## AgDyMg (space group P-62m, #189)
r2SCAN results
Bader partial charge averaged over Dy sites: 1.39 e
Bader partial charge averaged over Mg sites: 1.26 e
Bader partial charge averaged over Ag sites: -2.65 e

## CuInZr (space group P-62m, #189)
r2SCAN results
ε′(633 nm): 3.4
imaginary part of the relative permittivity at 633 nm: 22

## O8Se2TlV (space group C2/m, #12)
r2SCAN results
effective hole mass parallel to b: 5.8 m_0

## Ca4MgPt (space group F-43m)
r2SCAN results
interband part of Im ε(ω) at a photon energy of 3 eV: 3.2
interband part of Im ε(ω) at a photon energy of 5 eV: 3.3

## Co4TaZn (space group F-43m, #216)
r2SCAN results
interband part of Im ε(ω) at a photon energy of 3 eV: 22
interband part of Im ε(ω) at a photon energy of 5 eV: 8.9

## Ca6Pt5 (space group Immm, #71)
r2SCAN results
reflectivity for light of wavelength 450 nm: 54 %
reflectivity for light of wavelength 550 nm: 65 %
reflectivity for light of wavelength 633 nm: 68 %
reflectivity for light of wavelength 650 nm: 69 %

## Cu12ZnAl3 (space group P4/mmm)
r2SCAN results
enthalpy of formation: -0.16 eV per atom

## Br6HgNpSr (space group P312, #149)
r2SCAN+rVV10 results
VB effective density of states at 300 K: 1.8e+19 cm^-3
spacing between the uppermost valence band and the next one of like spin: 1.97 eV
depth of the opposite-spin valence-band top below the VBM: 0.10 eV

## HfIn4Te4 (space group R-3, #148)
r2SCAN+rVV10 results
enthalpy of formation: -0.45 eV per atom

## As4AuSi2 (space group I-42m, #121)
r2SCAN results
mean imaginary dielectric constant ε₂ due to interband transitions at wavelengths of 800 to 2500 nm: 11

## As2La2O2PdTi (space group P-4m2, #115)
r2SCAN results
unsigned quadrupole coupling constant (QCC) of Ti: 20.5 MHz
max. NQR freq. (Ti): 4.39 MHz
EFG V_zz (As): 10.4 ×10²¹ V/m²
electric field gradient asymmetry η at the arsenic nucleus: 0.12
unsigned quadrupole coupling constant (QCC) of As: 78.3 MHz
max. NQR freq. (As): 39.2 MHz

## alpha-FeC2O4·2H2O
r2SCAN+U+rVV10 results
cell volume per atom: 9.1 A^3/atom
experimental value: volume = 9.96 Å³/atom (diffraction)

## Ba3In4Pd4 (space group Immm, #71)
r2SCAN results
optical absorption per unit volume of a small spherical particle in water between 400 and 700 nm: 17 μm²/μm³
optical absorption per unit volume of a small spherical particle in water between 700 and 1350 nm: 6.6 μm²/μm³

## C6H5Ag2ClO5S (space group P21/c, #14)
r2SCAN+rVV10 shifted to the HSE06 gap results
photon energy at which the direct absorption coefficient reaches 1 μm⁻¹: 3.75 eV
calculated optical absorption onset relative to E_g: 0.15 eV
photon energy at which the direct absorption coefficient reaches 10 μm⁻¹: 4.02 eV
coefficient of direct absorption for 589 nm light: 0.00 per μm
maximum theoretical PV efficiency for a 0.5-micrometer-thick absorber (direct absorption only): 0.4 %

## PtSi3Zr (space group P2/m, #10)
r2SCAN results
4d-projected electron count per Zr site in the occupied bands: 3.2
band center ε_4d − E_F of occupied Zr states: -2.74 eV
5d-projected electron count per Pt site in the occupied bands: 8.9
band center ε_5d − E_F of occupied Pt states: -5.46 eV
3p-projected electron count per Si site in the occupied bands: 2.9
band center ε_3p − E_F of occupied Si states: -4.76 eV

## Br5Cs2IZr (space group I4mm, #107)
HSE06 results
calculated energy gap: 3.22 eV